Calculated properties

formula & space group & functional & remark & result & experimental value \\
\hline
orthorhombic perovskite MgNaF3 & - & vdW-DF3-opt2 & - & volume 11.3 Å³ per atom & volume 11.29 Å³/atom (diffraction) \\
UAs2 & P4/nmm & BEEF-vdW, with its ensemble's spread & - & formation enthalpy -0.69 eV per atom & formation enthalpy -252 kJ/mol (298 K) \\
MgCa2Si2O7 & P-421m, #113 & MS2 & - & volume 12.7 Å³ per atom & volume 12.81 Å³/atom (297 K, diffraction) \\
face-centered cubic Al & - & optB88-vdW & - & a-axis length 4.054 Å & a = 4.05 Å (face-centered cubic) \\
O'3-NaNiO2 & C2/m & BEEF-vdW, Reuss's bound, as under hydrostatic pressure & - & compression modulus 100 GPa & bulk modulus 119.6 GPa (monoclinic Jahn-Teller distorted layered, 290 K, high-pressure neutron powder diffraction) \\
sillenite-type Bi12SiO20 & - & revPBE+D3 & - & orientation-averaged shear modulus G 34.9 GPa; aggregate Young's modulus 88.4 GPa; aggregate Poisson's ratio 0.265; C11 130 GPa; C12 29.2 GPa; C13 29.2 GPa & shear modulus 33 GPa, Young's modulus 84 GPa, Poisson's ratio 0.28, C11 129 GPa (sillenite), C12 28 GPa (295 K) \\
Ca2N & R-3m, #166 & r2SCAN meta-GGA & - & C33 57.6 GPa; C44 3.3 GPa; C66 38.9 GPa & - \\
YBCO (Ba2YCu3O7) & - & DFT (PBEsol) & the same as without the splitting, since it is a metal in PBEsol & maximum phonon frequency at Γ with the non-analytical term correction 578 cm-1 & - \\
Ga3Nd3Ge2O10S3 & P-62c, #190 & r2SCAN+D3 & - & formation enthalpy -2.39 eV per atom & - \\
tetragonal Na3SbS4 & - & optB88-vdW & - & volume 23.2 Å³ per atom & volume 23.39 Å³/atom (diffraction) \\
H3PO4 & P21/c, #14 & HSE06+D3 & - & calculated bandgap energy 8.00 eV & - \\
orthorhombic SiP & Cmc21 & RPBE & it relaxed far from the starting structure & formation enthalpy -0.19 eV per atom & formation enthalpy -15 kcal/mol \\